According to DFT-HSE06, Gd₂Pd₂O₇ in Fd-3m has a total magnetic moment per atom of 0.00 Bohr magnetons per atom.

At the the Wannier-Mott model (on r2SCAN's masses and permittivity) level, Al₂Ge₅O₁₃ in P2/m (remark: by the Wannier-Mott model) shows a calculated excitonic binding energy entering the optical bandgap of 0.30 eV.

According to DFT-HSE06, copper germanium sulphide in Imm2 has a calculated min. direct gap of 0.65 eV and a calculated band-gap energy (incl. SOC) of 0.65 eV. Experimentally, Cu2GeS3 (Cc) has a band gap of 1.65 eV (powder, 295 K, quantum-efficiency edge).

According to MS2, MgZr₂TiN₄ in R-3m has a total magnetic moment per atom of 0.00 Bohr magnetons per atom.

According to r2SCAN+rVV10, PbLa₃Sb₄S₁₂ in P1 has a formation enthalpy of -1.13 eV/atom.

At the r2SCAN+rVV10 level, yttrium oxytelluride in I4/mmm shows an average volume per atom of 19.0 Å^3/atom.

At the the study of doping limits (r2SCAN, against HSE06's band edges) level, Al₁₇P₁₈H₃ in R3m shows a lowest Fermi level attainable by p-type doping, referenced to the VBM of 1.32 eV, an n-type Fermi-level pinning position below the conduction band edge of 0.77 eV and a lesser of the p-type doping limit above E_V and the n-type doping limit below E_C of 0.77 eV.

At the r2SCAN+rVV10 level, CuBS₂ in P2₁/c shows a ρ of 3.34 g/cm³, a formation energy with respect to competing phases of 125 meV atom⁻¹ and an E_coh of 4.49 eV/atom.

At the DFT-r2SCAN level, TaNb₃C₄ in Cmmm shows a formation enthalpy of -0.65 eV/atom.

According to DFT-r2SCAN, Sc2Pt2SnSb in P-4m2 has a compression modulus of 121 GPa.

At the DFT-r2SCAN level, CsSiAsTe in P-43m shows a formation enthalpy of -0.53 eV/atom.

According to DFT-r2SCAN, Pb₂Ti₃O₈ in R-3m has an area fraction of the dominant facet family in the Wulff shape of 78 %, a flatness of the minimum-surface-energy crystal shape of 6.7, a particle elongation (Gibbs–Wulff construction) of 1 and an E_form (5 nm NP) of -2.625 eV/atom.

At the DFT-r2SCAN level, Nb₂Mo₄PdHg₅C₄ in R-3m shows a rigidity modulus of 48 GPa and an E of 128 GPa.

At the r2SCAN+rVV10 level, the (001) surface of Tl2Sc4O7 in C2/m shows a valence band maximum below the vacuum level of 5.31 eV.

According to a learned potential, on a structure that the potential relaxed and DFT didn't, CdSc₂Zr₂Se₂S₆ in Imm2 has an equilibrium volume V_0 from ML force field relaxation only (no DFT relaxation) of 23.19 Å^3/atom, a formation energy from a machine-learning potential on its own relaxed structure without DFT relaxation of -1.713 eV/atom and a MLIP energy above competing phases (MLIP-relaxed structure, no DFT relaxation) of 26 meV atom⁻¹.

According to the study of a defect in DD-RSH-CAM (with r2SCAN's lattice and size correction), a P_{Te} center in MgBeTe₂ in I-42d has a donor level below the CBM (DD-RSH-CAM) of 2.78 eV, a DD-RSH-CAM acceptor transition level of the defect relative to the valence band maximum of 0.64 eV and a DD-RSH-CAM depth of the defect's deepest level from the nearer band edge of 0.64 eV.

According to DFT-r2SCAN, the (11-24) surface of ZrWGe4 in P6422 has an electron work function of 4.27 eV.

According to DFT-r2SCAN, the (001) surface of NaCaPr₆Ni₁₆In₁₆ in C2/m (remark: on the NaCa side of (001), C next to Ca, In and Ni, O to Ca, In and Na) has an energy barrier for dissociating gaseous CO on the surface (r²SCAN) of 0.07 eV, an activation barrier E_a for CO(ads) dissociation calculated with the r2SCAN functional of 1.56 eV and a DFT-r2SCAN transition-state energy for bond cleavage in CO of 0.07 eV.

According to the study of doping limits (r2SCAN+rVV10, against HSE06's band edges), Si₉Se₂ in P-4m2 has a lowest Fermi level attainable by p-type doping, referenced to the VBM of -1.07 eV and an n-type Fermi-level pinning position below the conduction band edge of -0.63 eV.

At the r2SCAN+U+rVV10 level, BiCuO₂ in C2/c shows a ρ of 7.70 g/cm³.

At the DFT-r2SCAN level, the (010) surface of Zr3AlO in Cmcm shows a specific surface energy of 1.59 J/m2.

According to DFT-r2SCAN, the (11-23) surface of BaSr₂BiI₃ in P3₁21 has a specific surface energy of 0.38 J/m2.

At the the study of doping limits (r2SCAN+rVV10, against HSE06's band edges) level, SnGeSi₈ in I-4 shows a lowest Fermi level attainable by p-type doping, referenced to the VBM of -1.28 eV and an n-type Fermi-level pinning position below the conduction band edge of -0.94 eV.

According to r2SCAN+U, Ti₅O₆ in Cm has a total magnetic moment per atom of 0.00 Bohr magnetons per atom.

At the r2SCAN+rVV10 level, BiInHf₂Ti₄O₁₆ in P2/c shows a total magnetic moment per atom of 0.00 Bohr magnetons per atom.

According to a learned potential, on a structure that the potential relaxed and DFT didn't, BaCu9Al4 in I4/mcm has an equilibrium volume V_0 from ML force field relaxation only (no DFT relaxation) of 15.03 Å^3/atom, a formation energy from a machine-learning potential on its own relaxed structure without DFT relaxation of -0.175 eV/atom and a MLIP energy above competing phases (MLIP-relaxed structure, no DFT relaxation) of 36 meV atom⁻¹.

According to r2SCAN+U, Mg₇NiO₈ in P4/mmm has a compression modulus of 171 GPa.

According to r2SCAN+rVV10, vanadyl arsenate in Cc has an energy gain on self-trapping of an excess electron of 0.45 eV, a self-trapped electron level depth of 1.12 eV and a small electron polaron binding energy on a metal or metalloid site of 0.45 eV.

At the DFT-HSE06 level, K₉Sb₃H₅Br in P1 shows a calculated min. direct gap of 2.63 eV and a calculated band-gap energy (incl. SOC) of 2.49 eV.

At the r2SCANh level, Mg15BeSnSi15As32 in P1 shows an average volume per atom of 23.2 Å^3/atom.

At the r2SCAN+U+rVV10 level, Mn₇(As₃O₆)₂(OH)₈ in R-3 shows a rigidity modulus of 15 GPa and an E of 38 GPa.

According to DFT-r2SCAN, Mo₂₀FeSi₄₂ in Immm has a formation enthalpy of -0.44 eV/atom.